Computed values

At the SevenNet-l3i5 (machine-learned potential) level, orthorhombic Al₅Co₆Nb (No. 65) (remark: without LO-TO splitting) shows an ω_max(Γ) of 341 1/cm.
At the PET-OMat-S (machine-learned potential) level, CrGeF4 (C2/c) (remark: not the ground state) shows a V/N of 15 Å3/atom.
At the DFT (r2SCAN) level, monoclinic BiNa₂O₄Sb (No. 5) shows a V/N of 15 Å3/atom.
At the hybrid DFT (HSE06) level, double perovskite Ba₂InNbO₆ shows a ρ of 6.761 g/cm^3, an average nearest-neighbor distance ⟨d_NN⟩ of 2.188 Å, a cell parameter a of 8.283 Å and a mean bond length between the In site and its 6 nearest neighbours of 2.162 Å. When Ba2InNbO6 (Fm-3m) is measured, a = 8.282 Å (diffraction).
At the HSE06+D3(BJ) level, monoclinic C₆H₃F₃ (No. 15) (at 6 GPa) shows a V/N of 9 Å3/atom. Experimentally, C6H3F3 (C2/c) at ambient pressure has a volume of 11.65 Å³/atom (233 K, diffraction).
At the DFT (PBEsol) level, tetragonal N₃V₄ (No. 139) shows an E_form of -1.2 eV atom⁻¹.
According to DFT (r2SCAN), Ga3PAsSb (P3m1) (-2% uniaxial strain along [0001]) has a V/N of 24 Å3/atom.
According to DFT (LDA), triclinic C₈H₈OSe₂ (No. 2) (at 0.5 GPa) has a harmonic mean of the directional hole effective masses of 2.201 mₑ.
According to hybrid DFT (HSE06), wurtzite-stannite Ag₂GeHgS₄ has an optical absorption threshold at 10 per micron of 2.822 eV, a reflectivity R(λ = 589 nm) of 22.79 %, an index of refraction n for 589 nm light of 2.797, a k at 589 nm of 0.272, an index of refraction n for 193 nm light of 2.292 and a k at 193 nm of 1.381.
At the MS-PBEl level, Hf2C3 (Cmcm) shows an E_form of -0.1 eV atom⁻¹.
At the PBEsol+DMFT level, Mg3HfTi2Ag6 (Cmmm) (-1% uniaxial strain along [100]) shows a maximum long-time d-shell magnetic moment in the paramagnetic phase of 0.731 Bohr magnetons, a highest instantaneous on-site magnetic moment of the d electrons of 1.801 Bohr magnetons and a quasiparticle mass enhancement factor m*/m_b of 1.477.
At the DFT (PBEsol) level, hexagonal BaFGeKO₃ (No. 187) shows a computed min. direct gap of 2.884 eV.